Simulation summary

Calculations on hexagonal Li$_{3}$Bi (lithium bismuthide) (P6$_{3}$/mmc, No. 194) (ε_[11$\bar{2}$0] = +0.8%, uniaxial) with PET-OMat-S (machine-learned potential) (remark: without LO-TO splitting) yield a highest-frequency Γ mode without LO–TO splitting of 389 cm⁻¹.
Calculations on cubic perovskite PTO with r2SCAN+rVV10 yield an average volume per atom of 12 Å³ per atom. In experiments on PbTiO3 (P4mm), the volume is 12.63 Å³/atom (diffraction).
Calculations on PdNiAl4 (P4/mmm) with DFT (PBE) yield a ΔH$_{f}$ of -0.4 eV/atom.
With r2SCAN+SOC, we obtain for cubic Cs$_{2}$SnBr$_{6}$ (cesium hexabromostannate) (Fm$\bar{3}$m, No. 225) (in the unit cell of Cs$_{2}$SnI$_{6}$) a Voigt-Reuss-Hill Poisson ratio ν$_{VRH}$ of 0.170, an aggregate compressional wave velocity V$_{P}$ of 0.874 km s⁻¹, a polycrystalline transverse sound velocity of 0.551 km s⁻¹ and a θ$_{D}$ from elastic constants of 50.31 K.